Computed values

Q: What does PBEsol give for S4SnW (Cmmm)?
A: The ρ_calc is 5.711 g/cm^3, the mean distance to the closest neighbouring atom is 2.404 angstrom, the a-axis lattice constant is 7.993 angstrom, the cell parameter along the b axis is 8.067 angstrom, the unit-cell parameter c is 3.885 angstrom and the ⟨d⟩ from the W site to its 6 NNs is 2.387 angstrom.

Q: What does r2SCAN give for S4Se4Sn3Ti (C2/m) ((010) in-plane biaxial strain of +2%)?
A: The strain energy is 5.021 meV atom⁻¹ and the average in-plane normal stress (+ tensile, − compressive) is 1.662 GPa.

Q: What does PET-MAD-S 1.6 (machine-learned potential) give for GeHgSTe (P4/mmm)?
A: The bulk modulus K is 61 GPa.

Q: What does HSE06@PBE give for ordered K3Ta0.5Nb0.5O8 (C2) ((001) in-plane biaxial strain of -3%)?
A: The calculated direct band gap is 5.357 eV.

Q: What does vdW-DF2 give for FeCl2 (R-3m) (-0.75% biaxial strain in the (0001) plane)?
A: The net spin moment is 1.33 μB per atom.
When unstrained FeCl2 (R-3m) is measured, the saturation moment per atom is 1.467 μB (single crystal, in a saturating field, 4.2 K, saturation magnetisation above the metamagnetic transition).

Q: What does revPBE give for O6Pb2SnTi (P4mm)?
A: The calculated direct band gap is 2.224 eV.

Task: estimate the PBE+D3(BJ) result for Sn3S2Se4 (C2/m).
Answer: a-axis lattice constant 13.56 angstrom, cell parameter along the b axis 3.782 angstrom, unit-cell parameter c 8.863 angstrom, ρ_calc 5.538 g/cm^3, mean distance to the closest neighbouring atom 2.647 angstrom and conventional unit cell angle β 103.7 deg

Q: What does PBE give for Sn3GeO8 (C2/m) (-3% uniaxial strain along [100])?
A: The harmonic mean of the directional hole effective masses is 3.011 mₑ, the strain energy is 4.258 meV atom⁻¹ and the uniaxial stress (+ tensile, − compressive) is -3.633 GPa.

Q: What does optB88-vdW give for Si4TiVZr2 (Pmm2) (remark: doubtful: it includes the strain energy of another functional's geometry)?
A: The ΔEf is -0.44 eV atom⁻¹.

Task: estimate the PET-OMAD-S (machine-learned potential) result for Al3C3Sc (P63/mmc).
Answer: ΔEf -0.38 eV atom⁻¹

Task: estimate the r2SCAN result for a sheet of WMoS3Te (remark: doubtful).
Answer: electron affinity (EA) 4.47 eV

Task: estimate the rev-vdW-DF2 result for HfNbTi2O8 (Pmmm).
Answer: DOS within ~0.4 eV of EF 0.403 states/eV per atom